Calculated properties

AlB2-type scandium diboride, ε_[1$\bar{1}$00] = -0.5%, uniaxial by r²SCAN => density of states within about 0.2 eV of the Fermi energy 0.281 states/eV per atom, ⟨v$_{F}$⟩ 6.323 10⁵ m/s, E$_{strain}$ 0.432 meV atom⁻¹, uniaxial stress σ (positive in tension) -2.547 GPa
ReMnSr$_{2}$O$_{6}$ in Fm$\bar{3}$m, No. 225 by PBE (remark: doubtful) => density of states within about 0.2 eV of the Fermi energy 0.370 states/eV per atom, electron spin polarization in an energy window around E$_{F}$ -16.08 %, highest spin magnetic moment among all atomic sites 2.971 μ_B
Al$_{4}$PtCuCo$_{2}$ in P1, No. 1 by PBEsol => density of states within about 0.2 eV of the Fermi energy 0.688 states/eV per atom
bismuth iron oxide in R3c, No. 161, -1.5% (0001) biaxial strain by LDA (remark: not the ground state) => density of states within about 0.2 eV of the Fermi energy 0.605 states/eV per atom, electron spin polarization in an energy window around E$_{F}$ -62.71 %, highest spin magnetic moment among all atomic sites 2.604 μ_B; vs observed: unstrained BiFeO3 (R3c): ordered moment 3.75 μB (for Fe)
MoLiC$_{2}$ in R$\bar{3}$m, No. 166 by r²SCAN => density of states within about 0.2 eV of the Fermi energy 0.331 states/eV per atom, ⟨v$_{F}$⟩ 4.628 10⁵ m/s
PbNiPd in P4/nmm, No. 129 by PBE => density of states within about 0.2 eV of the Fermi energy 0.565 states/eV per atom
Sn$_{3}$Mg$_{5}$Na$_{2}$ in I4/mmm, No. 139, +2.25% (001) biaxial strain by WC => density of states within about 0.2 eV of the Fermi energy 0.307 states/eV per atom
hcp Pt in P63/mmc by LDA => density of states within about 0.2 eV of the Fermi energy 1.708 states/eV per atom
Pd$_{6}$LiNa in C2/m, No. 12, (001) in-plane biaxial strain of +2%, no out-of-plane cell relaxation by PBEsol => density of states within about 0.2 eV of the Fermi energy 1.195 states/eV per atom, E$_{strain}$ 9.581 meV atom⁻¹, average in-plane stress (σ$_{xx}$ + σ$_{yy}$)/2 (tensile > 0) 5.110 GPa
Co$_{2}$PI in P$\bar{6}$m2, No. 187, same cell size and shape as Mn$_{2}$PI by vdW-DF-cx => density of states within about 0.2 eV of the Fermi energy 1.299 states/eV per atom, ⟨v$_{F}$⟩ 1.679 10⁵ m/s, electron spin polarization in an energy window around E$_{F}$ -61.65 %, highest spin magnetic moment among all atomic sites 0.586 μ_B
WNbO$_{4}$ in Cmmm, No. 65, (001) in-plane biaxial strain of +3.6%, no out-of-plane cell relaxation by PBE => density of states within about 0.2 eV of the Fermi energy 0.531 states/eV per atom, E$_{strain}$ 54.25 meV atom⁻¹, average in-plane stress (σ$_{xx}$ + σ$_{yy}$)/2 (tensile > 0) 18.86 GPa
Pd$_{2}$BaAs$_{2}$ in P4/mmm, No. 123 by vdW-DF-C09 => density of states within about 0.2 eV of the Fermi energy 0.422 states/eV per atom
CoBaS$_{2}$ in P4/nmm, No. 129 by r²SCAN => density of states within about 0.2 eV of the Fermi energy 0.480 states/eV per atom, electron spin polarization in an energy window around E$_{F}$ -17.44 %, highest spin magnetic moment among all atomic sites 1.486 μ_B; vs observed: ordered moment 3 μB (for Co, roughly, by neutron diffraction, on a powder)
Pt$_{3}$Pd in Pm$\bar{3}$m, No. 221, [110]–[001] shear strain: +3.6% by PBE => density of states within about 0.2 eV of the Fermi energy 1.848 states/eV per atom, E$_{strain}$ 4.390 meV atom⁻¹, shear stress τ 2.664 GPa
Ti$_{2}$SnTeS$_{2}$Se$_{3}$, 2D form by PBE => density of states within about 0.2 eV of the Fermi energy 0.288 states/eV per atom
AuAg in R$\bar{3}$m, No. 166 by AM05 => density of states within about 0.2 eV of the Fermi energy 0.260 states/eV per atom, ⟨v$_{F}$⟩ 13.86 10⁵ m/s
NbHfSe$_{4}$ in P2/m, No. 10, under 4 GPa pressure by PBE => density of states within about 0.2 eV of the Fermi energy 0.419 states/eV per atom
FePSe$_{3}$ in R$\bar{3}$, No. 148, -1% (0001) biaxial strain by PBE+D3(BJ) (remark: doubtful) => density of states within about 0.2 eV of the Fermi energy 0.471 states/eV per atom, E$_{strain}$ 1.331 meV atom⁻¹, average in-plane stress (σ$_{xx}$ + σ$_{yy}$)/2 (tensile > 0) -1.483 GPa
AlB2-type magnesium diboride by r²SCAN => density of states within about 0.2 eV of the Fermi energy 0.218 states/eV per atom, ⟨v$_{F}$⟩ 8.768 10⁵ m/s, polarization-averaged intraband plasma energy 7.157 eV, free-carrier plasma energy in the ab plane 7.275 eV, ħω_p,c 6.914 eV, directionally averaged resistivity–mean free path product 9.190 10⁻¹⁶ Ω m²; vs observed: plasma energy 6.3 eV (roughly, along c, from the spectral weight below 1.7 eV, at room temperature, by ellipsometry and reflectivity, on a single crystal), plasma energy 6.3 eV (in the basal plane, 295 K, ellipsometry and reflectivity)
Cu$_{2}$Na in Fd$\bar{3}$m, No. 227 by PBEsol => density of states within about 0.2 eV of the Fermi energy 0.275 states/eV per atom, G$_{H}$ 38.16 GPa, Hill Young's modulus E$_{H}$ 97.11 GPa, C11 115.4 GPa, C12 48.99 GPa, C44 41.89 GPa
MoW$_{3}$ in R$\bar{3}$m, No. 166, +1% (0001) biaxial strain by optB88-vdW => density of states within about 0.2 eV of the Fermi energy 0.517 states/eV per atom, ⟨v$_{F}$⟩ 7.649 10⁵ m/s
Pb2FeNbO6 in P4/mmm by PBEsol => density of states within about 0.2 eV of the Fermi energy 0.290 states/eV per atom, electron spin polarization in an energy window around E$_{F}$ -39.58 %, highest spin magnetic moment among all atomic sites 3.147 μ_B; vs observed: PbFe0.5Nb0.5O3 (alloy, rhombohedral perovskite, R3): ordered moment 0.8 μB (polycrystal, for Fe, 77 K, neutron diffraction)
Fe$_{4}$Zr$_{3}$Sb$_{2}$ in P$\bar{6}$2m, No. 189 by PW91 (remark: doubtful: the average over energy may be far from the value at the Fermi level itself, and can even change the other way) => density of states within about 0.2 eV of the Fermi energy 0.806 states/eV per atom
ZnCdSi in P$\bar{6}$m2, No. 187 by SCAN => density of states within about 0.2 eV of the Fermi energy 0.367 states/eV per atom
NbTaCN in Pmm2, No. 25, under uniaxial strain of +2% in the [010] direction, other dimensions fixed by PBE => density of states within about 0.2 eV of the Fermi energy 0.551 states/eV per atom, E$_{strain}$ 10.51 meV atom⁻¹, uniaxial stress σ (positive in tension) 14.81 GPa
Pb$_{5}$C$_{4}$Ge in R3m, No. 160, under 6 GPa pressure by LDA => density of states within about 0.2 eV of the Fermi energy 0.196 states/eV per atom
Pt$_{2}$Co$_{3}$Re$_{3}$ in P$\bar{6}$m2, No. 187, [11$\bar{2}$0]–[0001] shear strain: +2.25% by LDA => density of states within about 0.2 eV of the Fermi energy 1.044 states/eV per atom, electron spin polarization in an energy window around E$_{F}$ -23.18 %, highest spin magnetic moment among all atomic sites 0.697 μ_B
W$_{3}$Ta in Pm$\bar{3}$n, No. 223, -2% (110) biaxial strain by PBEsol => density of states within about 0.2 eV of the Fermi energy 0.640 states/eV per atom, E$_{strain}$ 17.91 meV atom⁻¹, average in-plane stress (σ$_{xx}$ + σ$_{yy}$)/2 (tensile > 0) -8.879 GPa
TiZrN$_{2}$ in P4/mmm, No. 123 by PBE => density of states within about 0.2 eV of the Fermi energy 0.428 states/eV per atom, ⟨v$_{F}$⟩ 7.138 10⁵ m/s
TlLa$_{3}$ in Pm$\bar{3}$m, No. 221, (001) in-plane biaxial strain of +2.4%, no out-of-plane cell relaxation by PBEsol => density of states within about 0.2 eV of the Fermi energy 1.388 states/eV per atom, ⟨v$_{F}$⟩ 2.759 10⁵ m/s, E$_{strain}$ 9.815 meV atom⁻¹, average in-plane stress (σ$_{xx}$ + σ$_{yy}$)/2 (tensile > 0) 2.072 GPa
PbMg in P$\bar{6}$m2, No. 187 by LDA+SOC => density of states within about 0.2 eV of the Fermi energy 0.465 states/eV per atom
Cd$_{2}$Zr in I4/mmm, No. 139, -1.5% (001) biaxial strain by revTPSS => density of states within about 0.2 eV of the Fermi energy 0.625 states/eV per atom, ⟨v$_{F}$⟩ 5.607 10⁵ m/s